First-principles data

1. orthorhombic lithium copper vanadate: BLYP (remark: it relaxed far from the starting structure) volume 12.7 Å³/atom [measured: volume 10.26 Å³/atom (diffraction)]
2. rock-salt CoO [Fm-3m]: optB86b-vdW spin moment of Co 2.31 μB [measured: ordered moment 3.8 μB (rock salt, for Co)]
3. zinc-blende copper iodide: optB88-vdW lattice constant a 6.071 Å [measured: a = 6.054 Å (zincblende)]
4. L12 Rh₃Ti: r²SCAN0 volume 13.6 Å³/atom [measured: volume 13.96 Å³/atom (diffraction)]
5. copper cobalt tin sulfide (Cu₂CoSnS₄) [I4̄2m, #121]: rev-vdW-DF2 formation energy -0.36 eV/atom
6. rubidium cobalt fluoride (RbCoF₃) [Pm3̄m, #221]: BLYP highest phonon at Γ with LO-TO splitting 397 cm⁻¹
7. Bi₂Ba₃TeO₉ [P3̄c1, #165]: optB86b-vdW formation energy -2.10 eV/atom
8. half-Heusler SnIrMn: AM05 lattice constant a 6.052 Å [measured: a = 6.182 Å (diffraction)]
9. CdEuGeS₄ [Ama2, #40], r2SCAN-optimized structure: HISS calculated least direct gap 2.75 eV [measured: band gap 2.5 eV]
10. rhombohedral bismuth triiodide: rev-vdW-DF2 calculated band gap 2.29 eV [measured: optical gap 1.68 eV (UV-Vis)]
11. TmAu2 [I4/mmm]: SCAN lattice constant a 3.644 Å, lattice constant c 8.828 Å [measured: a = 3.648, c = 8.9 Å (MoSi2 type)]
12. K2NiF4-type distrontium ruthenate: MS2 isotropic shear modulus 72.9 GPa, isotropic Young's modulus 188 GPa, isotropic Poisson's ratio 0.286, elastic constant C11 298 GPa, elastic constant C12 61.8 GPa, elastic constant C13 88.0 GPa [measured: shear modulus 66.79 GPa (single crystal, 295 K), C11 232 GPa (single crystal, 300 K, resonant ultrasound spectroscopy), C12 128 GPa (single crystal, 4 K, pulse-echo ultrasound), C13 85 GPa (tetragonal layered perovskite, single crystal, 4 K, resonant ultrasound spectroscopy)]